We ran r²SCAN+rVV10 on the (010) surface of AlSbO4 (Cmmm) and found that its χ (semilocal DFT) is 5.47 eV and its ionization energy (IE) calculated with a semilocal XC functional is 8.16 eV. We ran DFT (r2SCAN) on OScTi (#156) (spin-restricted) and found that its cell volume per atom is 13.7 A^3/atom. When InSe2Ta (#187) is calculated with DFT (r2SCAN), the bulk elastic modulus is 50 GPa. When Rb3S3Sb(111) (#198) is calculated with DFT (r2SCAN), the surface formation energy is 0.27 J/m². When S4SeZn5 (#119) is calculated with hybrid DFT (HSE06), the calculated direct gap E_g^dir is 3.05 eV and the calculated E_gap with SO coupling is 2.97 eV. We ran r²SCAN+rVV10 on Ga2PSb (#160) and found that its ΔE_f is -0.27 eV per atom. We ran DFT (r2SCAN) on eta-carbide-type ORh2Zr4(111) and found that its surface formation energy is 1.90 J/m². We ran r²SCAN+rVV10 on Tl3NbTe4 (I-43m) and found that its modulus of rigidity is 7 GPa and its elastic modulus is 20 GPa. When KAg3Mn(CN)6 (P312) is calculated with DFT (r2SCAN), the maximum local moment m_max is 4.22 Bohr magnetons, the saturation magnetisation μ_0M_s is 0.00 T and the energy change from FM to the most stable non-FM ordering is -1 meV per magnetic atom. We ran DFT (r2SCAN) on the (10-10) surface of Hf5Ge3 (P63/mcm) and found that its ΔE_ads of undissociated CH4 at the r²SCAN level is -0.14 eV. We ran PBE0 on CuSi15N32 (R-3) and found that its calculated bandgap is 1.51 eV. We ran DFT (r2SCAN) on Ca3O7Sn2 (#36) and found that its mass density is 4.99 g cm⁻³, its energy relative to the most stable decomposition products is 25 meV per atom and its cohesive energy is 5.33 eV per atom. We ran DFT (PBEsol) on Al6Co5(011) (#71) (spin-restricted) and found that its E_vac − E_F is 4.08 eV. When the (010) surface of Li3AsO4 (Pmn21) is calculated with band alignment in G0W0 (on r²SCAN's bands), the G0W0 ionization potential is 8.82 eV and the E_vac − E_CBM (G_0W_0) is 0.64 eV. When chalcopyrite As2GeZn is calculated with r²SCAN+rVV10, the proportion of the equilibrium crystal habit covered by {001} faces is 0.4 %. We ran DFT (r2SCAN) on Mg2Ti7O15 (P21/m) and found that its elongation of the equilibrium crystal shape is 1.12, its Wulff shape flatness is 1.05, its percentage area of the main crystallographic form in the equilibrium habit is 41 %, its ⟨γ⟩_Wulff is 0.923 J/m², its nanoparticle formation energy (size 5 nm) is -3.177 eV per atom and its equilibrium morphology sphericity is 0.88. We ran r²SCAN+rVV10 on the neutral Al vacancy (V_{Al}) in AlGeTe (#166) and found that its ΔM_tot per vacancy is 0.00 Bohr magnetons. We ran DFT (r2SCAN) on NaAlSe2 (I-42d) and found that its modulus of rigidity is 11 GPa and its elastic modulus is 30 GPa. When AlBS4Zn (#82) is calculated with DFT (r2SCAN), the magnetization M is 0.00 μ_B/atom. When Cu7Ge (#225) is calculated with DFT-LDA, the modulus of rigidity is 52 GPa and the elastic modulus is 143 GPa. When CuRhZr(001) (#62) is calculated with DFT (r2SCAN), the E_vac − E_F is 4.33 eV. When the (111) surface of Sc2Pd (Fd-3m) is calculated with RPBE, the O adsorption energy (RPBE) is -3.56 eV, the RPBE adsorption energy of CO is -2.46 eV and the RPBE adsorption energy difference ΔE_O − ΔE_CO is -1.098 eV. When Ge3Mg2O8 (#186) is calculated with hybrid DFT (HSE06), the calculated bandgap is 4.86 eV. We ran DFT-LDA on GeTaY (#129) and found that its bulk elastic modulus is 123 GPa. When Cu3Au-type Ni3Pt is calculated with DFT (r2SCAN), the magnetization M is 0.71 μ_B/atom. When it is measured, the saturation moment per atom is 0.415 μB (Cu3Au type, 0 K, ordered state). We ran DFT (r2SCAN) on La4Ti3O12 (R-3) and found that its cell volume per atom is 12.3 A^3/atom. When it is measured, the volume is 12.33 Å³/atom (diffraction). When Co16Ru47Zn (#8) is calculated with DFT (r2SCAN), the mass density is 11.70 g cm⁻³, the energy relative to the most stable decomposition products is 133 meV per atom, the cohesive energy is 5.70 eV per atom and the density of states at the Fermi energy is 0.93 per eV per atom. When CaO3Sn (#12) is calculated with DFT (r2SCAN), the modulus of rigidity is 47 GPa and the elastic modulus is 119 GPa. In experiments on CaO3Sn (Pnma), the shear modulus is 88 GPa (powder, ultrasonic interferometry). We ran r²SCAN with the RPA's correction on the neutral Pd vacancy (V_{Pd}) in AlLiPd2 (#225) and found that its formation energy of a neutral Pd vacancy including the random phase approximation correction is 1.92 eV. When Bi2O2Se(101) (#139) is calculated with r²SCAN+rVV10, the surface formation energy is 0.66 J/m². We ran DFT (r2SCAN) on the (210) surface of MgAl2S4 (Pnma) (remark: may be polar) and found that its surface formation energy is 0.72 J/m². We ran DFT (r2SCAN) on MoTc2B (Cmcm) and found that its magnetization M is 0.00 μ_B/atom.